According to DFT-r2SCAN, HfAu in P4/nmm has a G of 67 GPa and an E of 175 GPa.
At the r2SCAN+rVV10 level, PtGeSe in Pca21, No. 29 shows a mass per unit volume of 10.45 g cm⁻³, a signed distance to the hull of all other phases (positive above) of -201 meV per atom and a crystal binding energy relative to isolated atoms of 4.92 eV/atom. As measured, it has a density of 10.57 g/cm³ (X-ray density).
At the r2SCAN+U level, BaCu2O3 in Cmmm, No. 65 shows a phonon mean free path at 50% cumulative lattice thermal conductivity at 300 K (BTE, r2SCAN+U) of 20.7 nm and a four-phonon contribution to the total scattering rate of heat-carrying phonons at 300 K (BTE, r2SCAN+U) of 7.1 %.
At the r2SCAN+rVV10 level, MgZn4Te5 (100) in I-4, No. 82 shows a surface energy σ of 0.52 J/m2.
According to r2SCAN+rVV10, LiSn2Te3 in P-3m1, No. 164 has a lowest plasma energy Ep over electric-field directions of 3.20 eV, a principal plasma energy ratio ħω_p,mid/ħω_p,max of 1, an α_sol (flat surface) of 52 %, a T_vis (daylight, 10 nm thick film) of 17 %, a LSPR quality factor −ε′/ε″ (λ = 1064 nm) of 0.00 and a reflectance R at λ = 1064 nm of 35 %.
At the strained cells' levels (r2SCAN, without spin-orbit coupling) level, Ga4Te3 in Pnnm shows a hole deformation potential of 3.7 eV.
At the r2SCAN+rVV10 level, SrIn2Se4 in Fddd, No. 70 shows a mass per unit volume of 5.16 g cm⁻³, a signed distance to the hull of all other phases (positive above) of -42 meV per atom and a crystal binding energy relative to isolated atoms of 3.78 eV/atom.
At the r2SCAN, harmonic level, Sc3SeS2 in P-3m1, No. 164 shows a lowest Γ-point optical phonon frequency (r2SCAN, negative if imaginary) of 139 cm⁻¹, an ω_max(Γ) (r2SCAN, no LO-TO splitting) of 319 cm⁻¹, a r2SCAN frequency of the softest cell-doubling mode (imaginary shown as negative) of 69 cm⁻¹, a softest unstable phonon frequency calculated with the r2SCAN functional (negative, or 0 if there is none) of 0 cm⁻¹, a highest lattice vibrational frequency from the r2SCAN meta-GGA of 326 cm⁻¹ and an avg. phonon freq. (DFT, r2SCAN) of 200 cm⁻¹.
According to DFT-r2SCAN, Th3In2C (111) in P4132, No. 213 has a vacuum work function of 3.17 eV.
According to Boltzmann equation in r2SCAN+rVV10, KAgZrTe3 in P21/m has a fractional contribution of intermode tunnelling to κph at T = 300 K from the phonon Boltzmann equation in r2SCAN of 12.66 %, a κL,max/κL,min at 300 K (r2SCAN, BTE) of 3.64, a lattice contribution to the thermal conductivity along the least conducting axis at 300 K, calculated by solving the BTE with the r²SCAN functional of 0.48 W/m·K, an average frequency-normalised phonon linewidth at 300 K (Boltzmann transport, r2SCAN) of 3.47 % and an average κL at 300 K (BTE, r2SCAN) of 1.09 W/m·K.
At the DFT-r2SCAN level, WMo2O6 in P42/mnm shows a cutoff MFP giving half of the total lattice thermal conductivity at 300 K by the BTE with the r2SCAN meta-GGA of 30.5 nm and a r2SCAN BTE 4ph share of heat-carrying phonon scattering at T = 300 K of 4.1 %.
At the DFT-r2SCAN level, Ti7Ni6 in R-3m shows an average volume per atom of 13.5 Å³ per atom.
According to DFT-r2SCAN, Co3Al2Si (11-20) in P-3m1, No. 164 has a surface energy σ of 2.09 J/m2.
At the DFT-HSE06 level, Sc2TiO5 in Cmc21, No. 36 shows a calculated VBM–CBM gap of 5.05 eV.
According to r2SCAN+rVV10, cubic perovskite BaNbO3 (110) in Pm-3m, No. 221 has a vacuum work function of 3.06 eV.
According to DFT-PBEsol, ZrNb2C3 in P-3m1 has a resistivity of a square wire of width 8 nm at 300 K of 35.5 μΩ-cm.
According to r2SCAN+rVV10, calcite-type AlBO3 in R-3c has a formation energy per atom of -3.02 eV/atom.
According to r2SCAN+rVV10, As2Se3 in C2/m, No. 12 has a bulk modulus K of 28 GPa. Experimentally, As2Se3 (amorphous) has a bulk modulus of 14.038 GPa (298 K, isothermal, ultrasonic interferometry).
At the DFT-r2SCAN level, half-Heusler MgAgSb shows a mass per unit volume of 6.12 g cm⁻³, a signed distance to the hull of all other phases (positive above) of 20 meV per atom, a crystal binding energy relative to isolated atoms of 2.64 eV/atom and a density of states at the Fermi level of 0.13 per eV per atom.
At the DFT-r2SCAN level, Li3AuO3 in P42/mnm, No. 136 shows an average volume per atom of 10.6 Å³ per atom. Experiment gives Li3AuO3 (P42/mnm) a volume of 10.60 Å³/atom (diffraction).
According to MPB, on r2SCAN with the gap of HSE06, CaGe4O9 in P321 has a shortest anomalous-dispersion wavelength λ_min of a waveguide of 621 nm.
According to r2SCAN+rVV10, SrZrN2 in P4/nmm, No. 129 has a formation energy per atom of -1.62 eV/atom.
According to r2SCAN0, Sr2Hf7O16 in R-3, No. 148 has an electronic dielectric constant of 3.84, a lowest Γ-point optical vibrational wavenumber of 100 cm⁻¹ and a frequency of the highest optical mode at the Γ point (LO–TO splitting included) of 811 cm⁻¹.
According to G0W0 with spin-orbit coupling, BeZnSi2As4 in I-4 has a calculated VBM–CBM gap of 1.88 eV.